DFT results

formula  symmetry  system  functional  remark  result  experimental value
InGaAlN3  Cmc21  at 2.5 GPa  PBEsol  -  lattice constant a 3.241 Å; cell parameter along the b axis 16.99 Å; c 5.283 Å; density 5.787 g/cm3; nearest-neighbor distance averaged over all atoms 1.927 Å; distance from aluminum to the closest atom in its first coordination shell 1.869 Å  -
KBiRu2O6  Imm2  -  r2SCAN  -  lattice constant a 5.572 Å; cell parameter along the b axis 7.729 Å; c 5.633 Å; density 7.479 g/cm3; nearest-neighbor distance averaged over all atoms 2.072 Å; distance from potassium to the closest atom in its first coordination shell 2.485 Å  -
V6GeSi  Pm-3  -  PBEsol  -  lattice constant a 4.690 Å; density 6.542 g/cm3; nearest-neighbor distance averaged over all atoms 2.368 Å  -
Cl$_6$Re  R$\bar{3}$  2 GPa  r2SCAN+rVV10  -  lattice constant a 5.774 Å; c 15.85 Å; density 4.342 g/cm3; nearest-neighbor distance averaged over all atoms 2.277 Å; distance from rhenium to the closest atom in its first coordination shell 2.277 Å; distance from Re to its farthest first-shell neighbor 2.277 Å  -
Fe$_{10}$Re$_2$Tm  Immm  -  PBE  -  lattice constant a 4.685 Å; cell parameter along the b axis 8.414 Å; c 8.571 Å  -
ordered Ge$_{1.5}$Si$_{1.5}$N$_4$  Pm  +1.6% isotropic strain within the (010) plane  PBEsol  -  lattice constant a 7.947 Å; cell parameter along the b axis 2.977 Å; c 7.973 Å; density 4.206 g/cm3; nearest-neighbor distance averaged over all atoms 1.784 Å; distance from germanium to the closest atom in its first coordination shell 1.808 Å  -
AsBaFe$_2$P  I4mm  [110] axis strained uniaxially by +3.6%  r2SCAN  -  lattice constant a 3.917 Å; c 12.32 Å; density 6.242 g/cm3; nearest-neighbor distance averaged over all atoms 2.447 Å; distance from barium to the closest atom in its first coordination shell 3.348 Å; distance from Ba to its farthest first-shell neighbor 4.205 Å  -
CdIn$_2$O$_6$Sn  P$\bar{6}$m2  -  r2SCAN  -  lattice constant a 3.558 Å; c 12.54 Å; density 6.722 g/cm3; nearest-neighbor distance averaged over all atoms 2.069 Å  -
Co$_2$P  Pnma  [001] axis strained uniaxially by -0.75%  PBEsol  -  lattice constant a 5.433 Å; cell parameter along the b axis 3.476 Å; c 6.483 Å; density 8.075 g/cm3; nearest-neighbor distance averaged over all atoms 2.154 Å; distance from phosphorus to the closest atom in its first coordination shell 2.118 Å  Co2P (Pnma): a = 5.646, b = 3.513, c = 6.608 Å (diffraction, on the paper's own axes); unstrained Co2P (Pnma): density = 7.55 g/cm³ (theoretical density)
Ge$_2$Si$_4$Ta$_3$  C2  -  PBE  -  lattice constant a 4.875 Å; cell parameter along the b axis 8.442 Å; c 6.664 Å; density 9.694 g/cm3; nearest-neighbor distance averaged over all atoms 2.598 Å; interaxial angle β in the conventional cell 90.10 deg  -
ordered Sc$_{0.5}$In$_{0.5}$N  C2/m  +2% isotropic strain within the (001) plane  PBEsol  -  lattice constant a 14.39 Å; cell parameter along the b axis 3.313 Å; c 6.340 Å; density 6.378 g/cm3; nearest-neighbor distance averaged over all atoms 2.266 Å; distance from indium to the closest atom in its first coordination shell 2.320 Å  -
N$_3$VW$_2$  R32  -  LDA  -  lattice constant a 4.860 Å; c 16.58 Å; density 13.53 g/cm3; nearest-neighbor distance averaged over all atoms 2.107 Å; distance from vanadium to the closest atom in its first coordination shell 2.097 Å; distance from V to its farthest first-shell neighbor 2.110 Å  -
AlB$_4$N$_4$P  Cm  2.5 GPa  rev-vdW-DF2  -  lattice constant a 15.91 Å; cell parameter along the b axis 2.718 Å; c 4.849 Å; density 2.493 g/cm3; nearest-neighbor distance averaged over all atoms 1.504 Å; distance from nitrogen to the closest atom in its first coordination shell 1.409 Å  -
CoFe$_2$Ni  Pmma  +1% isotropic strain within the (010) plane  PBEsol  -  lattice constant a 5.008 Å; cell parameter along the b axis 3.441 Å; c 10.03 Å; density 8.812 g/cm3; nearest-neighbor distance averaged over all atoms 2.463 Å; distance from iron to the closest atom in its first coordination shell 2.459 Å  -
BaO$_6$SrZr$_2$  Fm$\bar{3}$m  +0.8% isotropic strain within the (111) plane  PBEsol  -  lattice constant a 8.353 Å; density 5.737 g/cm3; nearest-neighbor distance averaged over all atoms 2.258 Å; distance from barium to the closest atom in its first coordination shell 2.939 Å; distance from Ba to its farthest first-shell neighbor 2.967 Å; strain along the (111) plane normal -0.630 %  -
ordered Ni$_3$Ga$_{0.5}$Al$_{0.5}$  P4/mmm  -1% isotropic strain within the (001) plane  PBEsol  -  lattice constant a 3.488 Å; c 7.142 Å; density 8.579 g/cm3; nearest-neighbor distance averaged over all atoms 2.466 Å; distance from aluminum to the closest atom in its first coordination shell 2.466 Å; distance from Al to its farthest first-shell neighbor 2.492 Å  -
VNb2TaO8  Cmm2  -1.5% biaxial strain in the (001) plane  r2SCAN  -  lattice constant a 6.601 Å; cell parameter along the b axis 6.661 Å; c 6.216 Å; density 6.631 g/cm3; nearest-neighbor distance averaged over all atoms 1.983 Å; distance from vanadium to the closest atom in its first coordination shell 1.997 Å  -
VOS  Cmmm  at 8 GPa  PBE  -  lattice constant a 6.413 Å; cell parameter along the b axis 8.253 Å; c 2.880 Å; density 4.314 g/cm3; nearest-neighbor distance averaged over all atoms 2.045 Å; average distance from the V site to its first coordination shell 1.926 Å  -
CdF$_2$  -  atomically thin sheet  PBE  -  lattice constant a 3.552 Å; nearest-neighbor distance averaged over all atoms 2.279 Å; vertical distance between the top and bottom atoms 1.987 Å; distance from cadmium to the closest atom in its first coordination shell 2.279 Å; distance from Cd to its farthest first-shell neighbor 2.279 Å  -
cubic GaMo$_4$Se$_8$  -  +0.5% isotropic strain within the (111) plane  PBEsol  doubtful: the cells may differ in a second way, such as a distortion that only some of them made, so their differences needn't come from the stated change  lattice constant a 10.12 Å; density 6.960 g/cm3; nearest-neighbor distance averaged over all atoms 2.437 Å; distance from gallium to the closest atom in its first coordination shell 2.411 Å; distance from Ga to its farthest first-shell neighbor 2.412 Å; strain along the (111) plane normal -1.040 %  unstrained GaMo4Se8 (F-43m): a = 10.178 Å (300 K, diffraction)
CaSnO3  R-3  -  PBEsol  -  lattice constant a 5.506 Å; c 15.23 Å; density 5.151 g/cm3; nearest-neighbor distance averaged over all atoms 2.106 Å  a = 5.487, c = 15.287 Å (diffraction); CaSnO3 (perovskite type, Pnma): density = 5.572 g/cm³ (X-ray cell volume)
Co$_2$NiPtSi$_4$  Pm  3 GPa  PBEsol  -  lattice constant a 5.163 Å; cell parameter along the b axis 3.297 Å; c 5.773 Å; density 8.177 g/cm3; nearest-neighbor distance averaged over all atoms 2.279 Å; distance from silicon to the closest atom in its first coordination shell 2.218 Å  -
S$_2$SeZn$_3$  P3m1  +1% isotropic strain within the (0001) plane  PBEsol  -  lattice constant a 3.887 Å; c 18.79 Å; density 4.583 g/cm3; nearest-neighbor distance averaged over all atoms 2.348 Å; distance from sulfur to the closest atom in its first coordination shell 2.316 Å; distance from S to its farthest first-shell neighbor 2.357 Å  -
WTi2SnS8  C2/m  -  PBE  -  lattice constant a 11.74 Å; cell parameter along the b axis 6.926 Å; c 7.458 Å; density 4.231 g/cm3; nearest-neighbor distance averaged over all atoms 2.437 Å; interaxial angle β in the conventional cell 122.1 deg  -
MoReS$_3$Se  P3m1  -  PBE+D3(BJ)  -  lattice constant a 3.211 Å; c 12.01 Å; density 7.080 g/cm3; nearest-neighbor distance averaged over all atoms 2.417 Å  -
LiIrIn2  Fm-3m  -  PBE  -  lattice constant a 6.538 Å; density 10.19 g/cm3; nearest-neighbor distance averaged over all atoms 2.831 Å  a = 6.464 Å (diffraction)
GdZrF7  P21  -  PBE+U  -  lattice constant a 6.166 Å; cell parameter along the b axis 5.910 Å; c 8.414 Å; interaxial angle β in the conventional cell 103.1 deg  -
ordered MnS$_{0.5}$Se$_{0.5}$  P$\bar{6}$m2  5 GPa  PBEsol  -  lattice constant a 3.337 Å; c 5.812 Å; density 6.546 g/cm3; nearest-neighbor distance averaged over all atoms 2.378 Å; distance from manganese to the closest atom in its first coordination shell 2.342 Å; distance from Mn to its farthest first-shell neighbor 2.663 Å  -
MoSi$_6$W$_2$  C222  +0.5% isotropic strain within the (100) plane  PBEsol  -  lattice constant a 4.564 Å; cell parameter along the b axis 7.973 Å; c 6.627 Å; density 8.706 g/cm3; nearest-neighbor distance averaged over all atoms 2.565 Å; distance from molybdenum to the closest atom in its first coordination shell 2.573 Å  -
CoNi$_3$Si$_2$  P$\bar{3}$m1  -  PBE  -  lattice constant a 3.890 Å; c 4.988 Å; density 7.395 g/cm3; nearest-neighbor distance averaged over all atoms 2.333 Å  -
AlIn$_2$N$_5$Sc$_2$  R3m  [0001] axis strained uniaxially by -1.5%  PBEsol  -  lattice constant a 3.173 Å; c 38.09 Å; density 6.248 g/cm3; nearest-neighbor distance averaged over all atoms 2.208 Å; distance from indium to the closest atom in its first coordination shell 2.273 Å; distance from In to its farthest first-shell neighbor 2.312 Å  -
As$_2$Ga$_3$P  P3m1  -  PBE  -  lattice constant a 4.008 Å; c 9.822 Å; density 4.740 g/cm3; nearest-neighbor distance averaged over all atoms 2.435 Å  -